Calculated properties

Crystal, Case, Functional, Cell volume per atom [Å^3/atom], measured
cubic H2La, (001) plane strained biaxially by +3%, DFT-LDA, 15, unstrained H2La (Fm-3m): volume 15.17 Å³/atom (diffraction)